Crystal & Symmetry & System & measured & Functional & Remark & Result \\
\hline
CO2 (carbon dioxide) & C2 & -3% biaxial strain parallel to (001), zero out-of-plane strain & unstrained CO2 (cubic): refractive index = 1.4 (at 589 nm, solid CO2) & r2SCAN & - & lowest optical-branch frequency at the BZ center (negative for an imaginary mode) 156.4 cm⁻¹; mean high-frequency relative permittivity 2.720; orientationally averaged refractive index in the long-wavelength limit 1.649 \\
Zn5AgSi & P4/mmm & - & - & MS-PBEl & - & DOS near EF (about ±0.2 eV) 0.230 states/eV per atom \\
Nb2Mn3Sn & R-3m & on the lattice of Nb2Mn3Ge & - & mBEEF & - & net magnetic moment μ 0.77 μ_B/atom \\
Al2InNAs2 & I-4m2 & (001) in-plane biaxial strain of +2% & - & r2SCAN & - & ε⊥ (normal to the (001) plane) -2.508 % \\
intermetallic NbRu3 & Pmm2 & - & - & r2SCAN & - & DOS near EF (about ±0.2 eV) 0.981 states/eV per atom; average Fermi velocity 3.840 10⁵ m/s; Drude ħω_p (rms average over x, y and z) 6.037 eV; direction-averaged ρλ 6.877 10⁻¹⁶ Ω m² \\
ordered ZrS1.5Te0.5 & Pm & - & - & rev-vdW-DF2 & - & DOS near EF (about ±0.2 eV) 0.092 states/eV per atom \\
VF2Cl2 & P2/c & under 3 GPa & - & r²SCAN+D3(BJ) & - & net magnetic moment μ 0.20 μ_B/atom \\
intermetallic AgCu5 & P4/mmm & - & - & r²SCAN+SOC & - & formation enthalpy 0.06 eV per atom \\
GaBP2 & Cm & - & - & GAM & doubtful & effective mass of electrons 0.39 m_e \\
YPO2F2 & P-4m2 & - & - & PBEsol & without LO-TO splitting & top zone-centre optical mode 532 cm⁻¹ \\
Li2SrI4 & C2/m & - & - & DD-r²SCANH & - & calculated band gap 6.46 eV \\
CsN3 (cesium azide) & R-3m & - & CsN3 (I4/mcm): highest zone-centre phonon = 2022 cm⁻¹ (azide antisymmetric stretch (nu3), infrared active) & r2SCAN & without LO-TO splitting & top zone-centre optical mode 2185 cm⁻¹ \\
Al3PTe2 & I4/mmm & - & - & PBEsol & - & density 4.646 g cm⁻³; ⟨dNN⟩ 2.578 Å; lattice parameter a 3.824 Å; lattice constant c 17.95 Å; average nearest-neighbor distance at the 6-coordinate Al site 2.829 Å \\
ordered Hg0.5Cd0.5Te & Pmc2_1 & - & - & optB88-vdW & doubtful: it includes the strain energy of another functional's geometry & formation enthalpy -0.22 eV per atom \\
ordered In0.6Al0.4P & Imm2 & - & - & GFN1-xTB (tight binding) & - & θD from the mean sound velocity 321.4 K \\
PdNi2Al & P4/mmm & at 5 GPa & - & EAM (force field) & without LO-TO splitting & top zone-centre optical mode 323 cm⁻¹ \\
AlRbPH & P6_3mc & +3% biaxial strain parallel to (0001), zero out-of-plane strain & - & HSE06 & - & ⟨dNN⟩ 2.137 Å; distance from aluminum to the closest atom in its first coordination shell 1.663 Å; longest Al bond length in the first coordination shell 1.663 Å \\
NaSbS2 (sodium antimony disulfide) & C2/c & in the NaAsS2 lattice & unstrained NaSbS2 (monoclinic, C2/c): band gap = 1.73 eV (powder, 300 K, UV-Vis diffuse reflectance) & HSE06 & - & calculated band gap 0.63 eV \\
MoAl & Pmma & on the lattice of MoPt & - & r2SCAN & - & DOS near EF (about ±0.2 eV) 0.534 states/eV per atom; average Fermi velocity 5.659 10⁵ m/s; Drude ħω_p (rms average over x, y and z) 5.924 eV; direction-averaged ρλ 9.075 10⁻¹⁶ Ω m² \\
intermetallic MgScIrNi & F-43m & - & - & vdW-DF-cx & - & formation enthalpy -0.56 eV per atom \\
intermetallic V2Os3 & I4/mmm & - & - & r2SCAN & - & density 16.19 g cm⁻³; ⟨dNN⟩ 2.529 Å; lattice parameter a 2.991 Å; lattice constant c 15.42 Å; average distance from the Os site to the atoms in its nearest-neighbour shell 2.673 Å \\
CrCu3 & Pm-3m & - & - & r2SCAN & - & average volume per atom 12.5 Å^3/atom \\
intermetallic MgIr3 & Imm2 & - & - & LDA & - & average volume per atom 14.0 Å^3/atom \\
Al4N2PSb & Pm & under uniaxial strain of +0.5% in the [001] direction & - & r2SCAN & doubtful & electron-phonon coupling strength λ 1.187; electron mean free path at room temperature 9.230 nm \\
Cd7S5Se2 & R3m & - & - & r2SCAN & - & average volume per atom 26.3 Å^3/atom \\
GaMg2SbN4 & Pmn2_1 & - & - & PBEsol & - & G_VRH 67.85 GPa; Hill Young's modulus EH 174.7 GPa; highest Γ-point phonon frequency of the simulation cell 692.2 cm⁻¹; VRH Poisson's ratio 0.288; polycrystalline P-wave velocity 6.901 km s⁻¹; transverse elastic wave velocity in the polycrystal 3.768 km s⁻¹ \\
InSnI2Br & Cm & - & - & PBEsol & doubtful & mean high-frequency relative permittivity 7.861; orientationally averaged refractive index in the long-wavelength limit 2.804 \\
Ba4AsBr4Cl & Immm & - & - & DD-r²SCANH & - & calculated band gap 3.25 eV \\
titanium vanadium bromide (TiVBr6) & P-31m & - & - & PBEsol+SOC & - & net magnetic moment μ 0.00 μ_B/atom \\
ScZrRuPt & F-43m & - & - & LDA & without LO-TO splitting & top zone-centre optical mode 250 cm⁻¹ \\
intermetallic Pd2AgZn & Fm-3m & - & - & HSE06 & - & average volume per atom 15.3 Å^3/atom \\
ordered Ge0.25Si0.75 & P2/m & -1.5% biaxial strain parallel to (010), zero out-of-plane strain & Ge0.25Si0.75 (diamond-type random alloy, Fd-3m): highest zone-centre phonon = 502 cm⁻¹ (film, 300 K, Raman scattering) & r2SCAN & without LO-TO splitting & top zone-centre optical mode 521 cm⁻¹ \\